| Crystal | Space group | System | Functional | Remark | Cell volume per atom [Å³/atom] | expt. |
|---|---|---|---|---|---|---|
| Zn3S2Te | I-4m2 | - | PET-OMAD-S (machine-learned potential) | - | 22 | - |
| Ti4MoC5 | R-3m | +0.5% uniaxial strain along [0001] | PBE | - | 10 | - |
| L12 AgPt3 | - | - | PET-OMat-S (machine-learned potential) | - | 16 | volume = 14.83 Å³/atom (diffraction) |
| NiKP3O9 | #146 | biaxially strained by -0.75% in the (11-20) plane | CHGNet 0.3.0 (machine-learned potential) | - | 15 | unstrained NiKP3O9 (R3): volume = 14.58 Å³/atom (diffraction) |
| Co5Ir | #38 | biaxially strained by -1% in the (100) plane | PBE | - | 11 | - |
| AlInZnO4 | #74 | - | PET-OMAD-S (machine-learned potential) | - | 11 | - |
| TiW2NbSe8 | #25 | - | r²SCAN+rVV10 | - | 21 | - |
| Mo | - | under an applied pressure of 4.5 GPa | PET-OMat-S (machine-learned potential) | - | 16 | Mo (Im-3m) at ambient pressure: volume = 15.57 Å³/atom (diffraction) |
| Zr2CN | #123 | - | PBE | - | 13 | - |
| Al2HgCSi | #156 | under an applied pressure of 3 GPa | PW91 | - | 17 | - |
| MoTiS5 | #31 | under an applied pressure of 2 GPa | PBEsol | - | 20 | - |
| Zn4PbSe5 | #139 | under an applied pressure of 3 GPa | optB88-vdW | - | 21 | - |
| ordered Ge0.75Si0.25 | #187 | - | PET-OMat-S (machine-learned potential) | - | 23 | - |
| SnSe2 | #122 | - | PBE+D3 | - | 31 | SnSe2 (P-3m1): volume = 25.74 Å³/atom (diffraction) |
| BaSrTi2O6 | Fm-3m | +0.5% biaxial strain in the (110) plane | rigid-ion Morse (force field) | - | 13 | - |
| GaIn4As2Sb3 | #160 | biaxially strained by +3% in the (001) plane | PBE | - | 34 | - |
| Zn2Mg2Si4P3N5 | #1 | -1% uniaxial strain parallel to [100] | PBE | - | 14 | - |
| NiLu2SiS6 | #123 | - | MACE-MPA-0 (machine-learned potential) | - | 19 | - |
| Ti2Zr3Si3 | #193 | - | MACE-MPA-0 (machine-learned potential) | - | 18 | - |
| MoWSSe3 | #156 | - | CHGNet 0.3.0+D3(BJ) (machine-learned potential) | - | 19 | - |
| Bi2Rb3 | #15 | - | PBE | - | 48 | - |
| Mn2Ni | I4/mmm | - | MEAM (force field) | not the ground state | 12 | - |
| HfNbO4 | Pc | - | PET-OMat-S (machine-learned potential) | - | 12 | - |
| ordered Ga0.5Al0.5N | #156 | biaxially strained by -1% in the (0001) plane | PBEsol | - | 11 | - |